Computed values

DFT-PBEsol predicts that InCuO [Cmme] (at a pressure of 6 GPa) has a cell parameter along the c axis of 3.251 Å, a crystallographic density Dx of 7.452 g/cm^3, a mean nearest-neighbour (NN) spacing of 1.993 Å, a minimum first-shell coordination distance d_min of In of 2.273 Å and a distance from indium to the furthest atom in its first coordination sphere of 2.273 Å.

DFT-PBE predicts that zinc blende cadmium sulfide [F-43m] has a VRH Poisson's ratio of 0.353, a longitudinal sound speed in the polycrystalline material of 4.088 km/s, an isotropic aggregate VS of 1.947 km/s and a Debye temperature ΘD from the average sound velocity of 219.7 K. As measured, CdS (P63mc) has a Poisson's ratio of 0.364 (isotropic average of measured elastic constants). As measured, CdS (hexagonal, point group 6mm, P63mc) has a longitudinal speed of sound of 4500 m/s (single crystal, extensional mode) and a transverse speed of sound of 1800 m/s (single crystal, shear mode). As measured, CdS (wurtzite, P63mc) has a Debye temperature of 215 K (calorimetric, low-temperature limit).

GW (G0W0@PBE) predicts that Sr2ZnN2 [I4/mmm] has a computed Eg (direct) of 1.697 eV.

MACE-MPA-0 (machine-learned potential) predicts that Cd3Hg3S5Se [P3m1] has an elastic constant C44 of 12.12 GPa, a VRH Poisson's ratio of 0.366, a longitudinal sound speed in the polycrystalline material of 3.340 km/s, an isotropic aggregate VS of 1.534 km/s and a Debye temperature ΘD from the average sound velocity of 170.8 K.